Calculated properties

Calculations on lutetium gallium oxide (LuGa3O6) (C2/c, #15) with DFT (r2SCAN) yield a computed band gap of 3.25 eV.

Calculations on TlCd5O(OH)6F5 (Pm, #6) with an optimally tuned hybrid with spin-orbit coupling yield a computed band gap of 3.22 eV.

With hybrid DFT (HSE06), we obtain for FeCN4H7S (P-1, #2) a computed band gap of 2.78 eV.

With HSE06+D3, we obtain for iron indium iridium sulfide (FeInIrS5) (P2/m, #10) a computed band gap of 1.19 eV.

With HSEsol, we obtain for cesium rubidium telluride (CsRbTe) (P-62m, #189) a computed band gap of 2.34 eV.

With hybrid DFT (HSE06), we obtain for ScAl(BO3)2 (R-3) a computed band gap of 6.44 eV.

With DFT (r2SCAN), we obtain for yttrium magnesium oxide (Y2MgO4) (P21/m, #11) a computed band gap of 3.99 eV.

With DFT (r2SCAN), we obtain for titanium niobium carbide (Ti2Nb3C) (C2/m, #12) a computed band gap of 0.00 eV.

Calculations on ZnGe2(NH3)2(CH3)2SeS3 (P1, #1) (start: r²SCAN) with GW (G₀W₀@r²SCAN) yield a computed band gap of 4.93 eV.

Calculations on Be4CN4 (P-43m, #215) with hybrid DFT (HSE06) yield a computed band gap of 3.90 eV.

Calculations on ScFe4Ga8 intermetallic (I4/mmm, #139) with DFT (r2SCAN) yield a computed band gap of 0.00 eV.

With DFT (r2SCAN), we obtain for CaCo2Zn3 intermetallic (P6/mmm, #191) a computed band gap of 0.00 eV.

Calculations on Mo3Mn2C (R3) with DFT (PBEsol) yield a computed band gap of 0.00 eV.

With DFT (r2SCAN), we obtain for titanium (Ti) (Ibam, #72) (spin-unpolarized) a computed band gap of 0.00 eV. In experiments on Ti (P63/mmc), the band gap is 0 eV (a metal, no gap).

Calculations on copper vanadium oxide (CuV3O8) (P-1, #2) with hybrid DFT (HSE06) yield a computed band gap of 2.41 eV.

Calculations on La5Cu4AgAl15 (I4mm) (no spin) with DFT (r2SCAN) yield a computed band gap of 0.00 eV.

Calculations on barium beryllium oxide (BaBeO2) (Cmce, #64) with hybrid DFT (HSE06) yield a computed band gap of 5.53 eV.

Calculations on ZrSi3 (Cmcm) (no spin) with DFT (r2SCAN) yield a computed band gap of 0.00 eV.

With hybrid DFT (HSE06), we obtain for CdZn3Si4As8 (P1, #1) a computed band gap of 1.73 eV.

With DFT (r2SCAN), we obtain for tantalum silicide (Ta4Si3) (I4/mcm, #140) a computed band gap of 0.00 eV.

Calculations on copper aluminum telluride (CuAlTe2) (I-42d, #122) with hybrid DFT (HSE06) yield a computed band gap of 2.27 eV. In the lab, it shows a band gap of 2.18 eV (single crystal, 80 K, absorption edge from transmission and reflection).

Calculations on strontium copper molybdenum nitride (SrCuMoN3) (P21/c, #14) (spin-unpolarized) with DFT (r2SCAN) yield a computed band gap of 0.89 eV.

Calculations on V3Sn intermetallic (Cmcm, #63) with DFT (r2SCAN) yield a computed band gap of 0.00 eV. In experiments on V3Sn (Pm-3n), the band gap is 0 eV (a metal, no gap).

With r²SCAN+U, we obtain for TiGeO2 (Pmm2) a computed band gap of 0.00 eV.